Calculations on the strontium manganese phosphide SrMn<sub>2</sub>P<sub>2</sub> (P-3m1, No. 164) with HISS (remark: doubtful: it relaxed to a cell whose proportions differ from the given one's by over 8%) yield a total magnetic moment per atom of 2.00 Bohr magnetons per atom.
Calculations on the calcium copper manganese germanide CaCuMnGe<sub>2</sub> (I-4m2, No. 119) with LDA yield a total magnetic moment per atom of 0.46 Bohr magnetons per atom.
Calculations on the V-Au compound VAu<sub>7</sub> (Fm-3m, No. 225) (keeping the VRh<sub>7</sub> lattice) with r²SCAN yield a total magnetic moment per atom of 0.44 Bohr magnetons per atom.
Calculations on the Co-Al compound CoAl<sub>7</sub> (Fm-3m, No. 225) (keeping the CoPd<sub>7</sub> lattice) with SOGGA yield a total magnetic moment per atom of 0.00 Bohr magnetons per atom.
Calculations on the W-Fe-Ni compound WFe<sub>2</sub>Ni (P4/mmm, No. 123) (at 7.5 gigapascals) with r²SCAN yield a total magnetic moment per atom of 0.49 Bohr magnetons per atom.
With N12-SX, we obtain for the cadmium manganese tin oxide CdMn<sub>2</sub>SnO<sub>6</sub> (R3, No. 146) a total magnetic moment per atom of 0.80 Bohr magnetons per atom.
Calculations on the Rh-Co-Al compound Rh<sub>2</sub>CoAl<sub>3</sub> (P4/mmm, No. 123) with HSE06 yield a total magnetic moment per atom of 0.15 Bohr magnetons per atom.
Calculations on the Mg-Ta-Co compound MgTaCo<sub>2</sub> (P4/mmm, No. 123) with r2SCAN+rVV10 yield a total magnetic moment per atom of 0.32 Bohr magnetons per atom.
Calculations on the Ti-Co-Ni compound TiCo<sub>2</sub>Ni (Cmmm, No. 65) with r²SCAN (remark: doubtful) yield a total magnetic moment per atom of 0.46 Bohr magnetons per atom.
Calculations on VFePtPd (I-4m2) with LDA (remark: doubtful) yield a total magnetic moment per atom of 0.36 Bohr magnetons per atom.
Calculations on the chromium tin oxide CrSnO<sub>2</sub> (P6<sub>3</sub>/mmc, No. 194) ((11-20) in-plane biaxial strain of +1.5%, no out-of-plane cell relaxation) with r2SCAN+rVV10 yield a total magnetic moment per atom of 0.74 Bohr magnetons per atom.
Calculations on the Mn-Ir-In compound Mn<sub>2</sub>IrIn (F-43m, No. 216) with optB88-vdW (remark: not the ground state) yield a total magnetic moment per atom of 1.88 Bohr magnetons per atom.
Calculations on the scandium vanadium nitride Sc<sub>3</sub>VN<sub>4</sub> (Cmmm, No. 65) with PBEsol yield a total magnetic moment per atom of 0.06 Bohr magnetons per atom.
With r²SCAN, we obtain for the strontium chromium oxide Sr<sub>3</sub>Cr<sub>2</sub>O<sub>6</sub> (I4/mmm, No. 139) a total magnetic moment per atom of 0.55 Bohr magnetons per atom.
Calculations on the sodium lanthanum vanadium oxide NaLaVO<sub>4</sub> (P4/nmm, No. 129) (under uniaxial strain of -0.75% in the [001] direction) with HSE12 (remark: not the ground state) yield a total magnetic moment per atom of 0.14 Bohr magnetons per atom.
With optB86b-vdW, we obtain for Fe2Pt (Fd-3m) a total magnetic moment per atom of 1.68 Bohr magnetons per atom.
Calculations on the magnesium iron oxide MgFe<sub>2</sub>O<sub>3</sub> (C2/m, No. 12) with AM05 (remark: not the ground state) yield a total magnetic moment per atom of 0.00 Bohr magnetons per atom.
Experimentally, unstrained Ni3Al (L12, Pm-3m) has a saturation moment per atom of 0.0575 μB. With WC, we obtain for L12 trinickel aluminide (under uniaxial strain of -1% in the [001] direction) a total magnetic moment per atom of 0.10 Bohr magnetons per atom.
Calculations on WAgPtNi (I-4m2) (on the lattice of WRhPtNi) with r²SCAN yield a total magnetic moment per atom of 0.00 Bohr magnetons per atom.
Calculations on CuAu-I-type PdMn (-2.25% [110] uniaxial strain, lateral dimensions fixed) with PBEsol yield a total magnetic moment per atom of 0.00 Bohr magnetons per atom.
Calculations on the Cr-Fe-Ir compound CrFeIr<sub>2</sub> (I-4m2, No. 119) with LDA yield a total magnetic moment per atom of 0.00 Bohr magnetons per atom.
With PBEsol, we obtain for NbVRh4Sn2 (Cmmm) (remark: not the ground state) a total magnetic moment per atom of 0.22 Bohr magnetons per atom.
Calculations on CdRhF6 (R-3) (on the lattice of HgRhF6) with PBEsol yield a total magnetic moment per atom of 0.12 Bohr magnetons per atom.
With PBEsol+U+SOC, we obtain for nickel metasilicate (R-3, No. 148) (-2.25% [0001] uniaxial strain, lateral dimensions fixed) a total magnetic moment per atom of 0.40 Bohr magnetons per atom.
With LDA, we obtain for SnVS<sub>2</sub>Se<sub>2</sub> (P-3m1, No. 164) a total magnetic moment per atom of 0.17 Bohr magnetons per atom.
With WC, we obtain for the Pd-Ni-Al compound PdNi<sub>2</sub>Al (P4/mmm, No. 123) (under uniaxial strain of -0.5% in the [001] direction) a total magnetic moment per atom of 0.11 Bohr magnetons per atom.
With PBEsol, we obtain for the lanthanum lutetium iron oxide LaLuFe<sub>2</sub>O<sub>6</sub> (R32, No. 155) a total magnetic moment per atom of 0.58 Bohr magnetons per atom.
With HSE06, we obtain for the W-Co compound W<sub>3</sub>Co (Pm-3n, No. 223) a total magnetic moment per atom of 0.68 Bohr magnetons per atom.
With PBEsol, we obtain for Fe6SnGe (P4/mmm) a total magnetic moment per atom of 1.58 Bohr magnetons per atom.
Calculations on the francium iron fluoride FrFeF<sub>6</sub> (R-3, No. 148) (keeping the FrOsF<sub>6</sub> lattice) with LDA yield a total magnetic moment per atom of 0.38 Bohr magnetons per atom.
Calculations on the Co-Mo compound CoMo (Pm-3m, No. 221) with SCAN (remark: not the ground state) yield a total magnetic moment per atom of 1.16 Bohr magnetons per atom.
In experiments on unstrained Fe0.5Ni0.5 (alloy, Fm-3m), the saturation moment per atom is 1.65 μB (magnetisation). With HSE03, we obtain for L10 NiFe (P4/mmm) (+1.5% biaxial strain in the (110) plane) a total magnetic moment per atom of 2.06 Bohr magnetons per atom.